First-principles data

Cs2NaInCl6 (space group Fm-3m)
functional: DFT-HSE06
calculated direct band gap: 4.57 eV
observed: optical gap = 4.9 eV (powder, UV-vis absorption)

GdCoZnGa<sub>3</sub> (space group Cmcm, no. 63)
functional: r²SCAN+rVV10
enthalpy of formation: -0.44 eV per atom

RbAu<sub>3</sub>Se<sub>2</sub> (space group P-3m1, no. 164)
functional: DFT-r2SCAN
cell volume per atom: 29.7 A^3/atom
observed: volume = 28.17 Å³/atom (diffraction)

Sr2ZnO2I2 (space group P-3m1)
functional: r²SCAN+rVV10
cell volume per atom: 28.6 A^3/atom

NiCoPt2O6 (space group R3)
functional: DFT-HSE06
net magnetization: 0.00 Bohr magnetons per atom

Mn2AlSi (space group I4/mmm)
functional: DFT-r2SCAN
calculated bandgap: 0.00 eV

OsGa<sub>2</sub> (space group Fddd, no. 70)
functional: DFT-PBE
cell volume per atom: 14.6 A^3/atom

MgZnTe<sub>2</sub> (space group I-42d, no. 122)
functional: DFT-PBE
enthalpy of formation: -0.66 eV per atom

NaTiSi<sub>2</sub>O<sub>6</sub> (space group C2/c, no. 15)
functional: DFT-r2SCAN
enthalpy of formation: -2.96 eV per atom

GdOs<sub>2</sub>Si<sub>2</sub> (space group I4/mmm, no. 139)
functional: DFT-r2SCAN
cell volume per atom: 16.9 A^3/atom

K<sub>2</sub>Sr(O<sub>2</sub>)<sub>2</sub> (space group Ibam, no. 72)
functional: DFT-r2SCAN
cell volume per atom: 16.8 A^3/atom

MnBr (space group R-3m)
functional: r²SCAN+U+rVV10
enthalpy of formation: -0.72 eV per atom